First-principles data

PBE+U run on monoclinic Na3CrCo2O6 (C2/m, no. 12) finished: lattice constant a = 5.110 Å, length of lattice vector b = 8.852 Å, c-axis length = 5.573 Å, angle β between the conventional lattice vectors a and c = 107.8 degrees
revPBE run on Pt3Te2, sheet, -1% biaxial strain in its plane finished: work function φ = 3.73 eV
GGA-PBE run on SrPbZr2O6 (Pmm2) (remark: doubtful) finished: directional harmonic mean hole mass ⟨1/mh*⟩⁻¹ = 1.849 m0
MACE-MPA-0 (machine-learned potential) run on orthorhombic Ca3GeO (Imma, no. 74) finished: cell volume per atom = 21.7 Å³ per atom; vs measured: Ca3GeO (Pm-3m): volume = 21.14 Å³/atom (diffraction)
PET-OMat-S+D3(BJ) (machine-learned potential) run on monoclinic Ga5AlP4As2 (Cm, no. 8), -3% biaxial strain in the (100) plane finished: energy difference ΔE with respect to the unstrained lattice = 15.66 meV atom⁻¹, avg. in-plane stress (+ = tension) = -4.118 GPa
optB88-vdW run on trigonal Ga5BN4Sb2 (P3m1, no. 156) finished: cell volume per atom = 16.0 Å³ per atom
GGA-PBE run on orthorhombic TaRuIrCo (Pmmm, no. 47), +2.4% uniaxial strain along [010] finished: cell volume per atom = 14.2 Å³ per atom
LDA run on trigonal AuCu5I6 (P3m1, no. 156) finished: enthalpy of formation = -0.27 eV per atom
GGA-PBEsol run on tetragonal CoNi3Ge2Si2 (P4mm, no. 99), +1.6% uniaxial strain along [001], other dimensions held finished: DOS within ~0.2 eV of EF = 0.224 states/eV per atom, energy difference ΔE with respect to the unstrained lattice = 3.270 meV atom⁻¹, axial stress under uniaxial loading (tensile positive) = 5.483 GPa
PET-OMat-S (machine-learned potential) run on NiAg2Al3 (P4/mmm), +1.5% biaxial strain in the (001) plane, other dimensions held finished: energy difference ΔE with respect to the unstrained lattice = 4.926 meV atom⁻¹, avg. in-plane stress (+ = tension) = 3.354 GPa
GGA-PBEsol run on Ge2ZrSiO6 (P4/mmm) (remark: doubtful: it includes the strain energy of another functional's geometry) finished: enthalpy of formation = -1.95 eV per atom
LDA run on rhombohedral Mg2AsBr (R3m, no. 160) finished: cell volume per atom = 28.2 Å³ per atom
GGA-PBE run on monoclinic GeBiTe2 (C2/m, no. 12) (remark: doubtful) finished: enthalpy of formation = -0.04 eV per atom
SevenNet-l3i5 (machine-learned potential) run on hexagonal Hf4CdSnC2 (P-6m2, no. 187) finished: cell volume per atom = 17.8 Å³ per atom
r2SCAN+D3(BJ) run on wurtzite aluminum nitride (P63mc, no. 186) finished: cell volume per atom = 10.3 Å³ per atom; vs measured: volume = 10.43 Å³/atom (diffraction)
MACE-MPA-0 (machine-learned potential) run on GeSn3O8 (Cmmm) finished: cell volume per atom = 11.8 Å³ per atom
LDA run on monoclinic Ge4N4OS (Cm, no. 8), +1% uniaxial strain along [010] (remark: doubtful) finished: directional harmonic mean hole mass ⟨1/mh*⟩⁻¹ = 2.148 m0
revPBE run on RbAu3Se2 (P-3m1), +2.4% biaxial strain in the (0001) plane finished: directional harmonic mean hole mass ⟨1/mh*⟩⁻¹ = 0.677 m0, energy difference ΔE with respect to the unstrained lattice = 2.280 meV atom⁻¹, avg. in-plane stress (+ = tension) = 0.435 GPa
AM05 run on orthorhombic Pt3HgO6 (Cmmm, no. 65) (remark: doubtful: the gap is so narrow that the bands may be crossed or inverted) finished: calculated Eg^dir = 0.163 eV
GGA-PBEsol run on tetragonal hafnium titanate (HfTiO4) (I-4m2, no. 119), at 5 GPa finished: lattice constant a = 3.859 Å, c-axis length = 9.871 Å, theoretical density = 6.561 g cm⁻³, average nearest-neighbor distance ⟨dNN⟩ = 1.962 Å, shortest bond length from Hf to its first coordination sphere = 1.997 Å, maximum first-shell Hf–neighbour separation r_max = 2.121 Å; vs measured: HfTiO4 (Pbcn) at ambient pressure: density = 7.21 g/cm³
GW (G0W0@PBE) run on HfSiO4 (F-43m) finished: calculated Eg^dir = 7.034 eV
GGA-PBEsol run on CsCl-type ZrRu finished: enthalpy of formation = -0.64 eV per atom; vs measured: formation enthalpy = -137 kJ/mol (calorimetry)
GGA-PBEsol run on MgCu3O4 (P3m1) (remark: without LO-TO splitting) finished: maximum zone-center phonon frequency (no LO-TO splitting) = 581 cm⁻¹
GGA-PBEsol run on cubic Li2AgAl (Fm-3m, no. 225) finished: min. optical phonon freq. at Γ (imag. as negative) = 135.6 cm⁻¹
GGA-PBE run on 2H-copper indium oxide, -0.8% biaxial strain in the (11-20) plane finished: min. optical phonon freq. at Γ (imag. as negative) = 32.46 cm⁻¹
HSEsol run on SnGe5Te3Se3, two-dimensional structure (remark: doubtful) finished: EA = 3.52 eV
PBE+D3(BJ) run on trigonal MgCd3O4 (P3m1, no. 156) finished: cell volume per atom = 15.5 Å³ per atom
EAM (force field) run on L12 PtFe3 (Pm-3m, no. 221) finished: cell volume per atom = 11.9 Å³ per atom; vs measured: volume = 14.49 Å³/atom (diffraction)
PBEsol+D3(BJ) run on rhombohedral Cu2ClI (R-3m, no. 166) (remark: doubtful: it includes the strain energy of another functional's geometry) finished: enthalpy of formation = -0.17 eV per atom
LDA (VWN) run on tetragonal LaAl4 (I4/mmm, no. 139) finished: calculated energy gap = 0.00 eV
PW91 run on orthorhombic Zn3PSb (Pmm2, no. 25) finished: DOS within ~0.2 eV of EF = 0.169 states/eV per atom
GGA-PBE run on tetragonal LaLuAl2O6 (P4/mmm, no. 123) (remark: doubtful) finished: directional harmonic mean hole mass ⟨1/mh*⟩⁻¹ = 0.881 m0